Computed values

At the optB86b-vdW level, FePtNi2 [Pmm2] shows a net magnetic moment of 1.18 μB/atom.

At the PBEsol level, LiV2O4 [P21/m] (-4.5% uniaxial strain along [001]) shows a net magnetic moment of 0.43 μB/atom.

According to PBE, NiAu [C2/m] (-3% biaxial strain in the (100) plane, other dimensions held) has a net magnetic moment of 0.22 μB/atom.

According to PBE+U, GdEuReC2 [Pnma] has a net magnetic moment of 2.84 μB/atom.

At the PBE+U level, Zn3TlCrO6 [R3m] shows a net magnetic moment of 0.27 μB/atom.

According to r2SCAN, Cu2CdGeO4 [P-3m1] has a net magnetic moment of 0.08 μB/atom.

According to PBE, VNBr [Cmmm] (on the lattice of NbNBr) has a net magnetic moment of 0.22 μB/atom.

At the PBE level, Cd2MnZnS4 [Cm] shows a net magnetic moment of 0.62 μB/atom.

According to PBEsol, V3Mn3Sn2 [Pm] (+2% uniaxial strain along [010], other dimensions held) (remark: doubtful) has a net magnetic moment of 0.51 μB/atom.

According to PBE, RuCo3 [Cmc21] has a net magnetic moment of 0.99 μB/atom.

At the r2SCAN level, NiCr3O7 [R-3] shows a net magnetic moment of 0.73 μB/atom.

At the LAK level, TlFeO3 [R-3c] (spins alternating (0001) planes) shows a net magnetic moment of 0.00 μB/atom.

According to LAK, FeTaO2Se2 [P2/m] has a net magnetic moment of 0.00 μB/atom.

According to PBE, C15 LuCo2 has a net magnetic moment of 0.65 μB/atom.

At the LDA level, MnCoB2 [I-4m2] shows a net magnetic moment of 0.34 μB/atom. When Co0.5Mn0.5B (alloy, Pnma) is measured, the saturation moment per atom is 0.4245 μB (VSM).

According to LDA, Ba2HfMnO6 [P4/mmm] (remark: not the ground state) has a net magnetic moment of 0.30 μB/atom.

At the PBE level, LaMnSi2 [Cmcm] (-2% biaxial strain in the (010) plane) shows a net magnetic moment of 0.49 μB/atom. In experiments on LaMnSi2 (Cmcm), the net moment is 0.45 μB/atom (extrapolated to infinite field, at 4.2 K, by magnetic measurements, on a polycrystal).

According to PBEsol, SrEu3O4 [Pm-3m] has a net magnetic moment of 2.61 μB/atom.

According to PBE, WMoCo6 [P-6m2] has a net magnetic moment of 0.23 μB/atom.

At the PBEsol level, SrBeTiPb2 [P4/nmm] (+1.5% biaxial strain in the (001) plane) (remark: doubtful) shows a net magnetic moment of 0.24 μB/atom.

According to r2SCAN+rVV10, NdGa3 [Pm-3m] (-1.6% biaxial strain in the (001) plane) has a net magnetic moment of 0.00 μB/atom.

At the LDA level, SrBaRu2O6 [P4/mmm] (remark: doubtful) shows a net magnetic moment of 0.20 μB/atom.

At the LDA level, Li4MoFe3P4 [Amm2] (-1% biaxial strain in the (100) plane) shows a net magnetic moment of 0.19 μB/atom.

At the r2SCAN level, Rb2CoNi3F10 [P-1] shows a net magnetic moment of 0.56 μB/atom.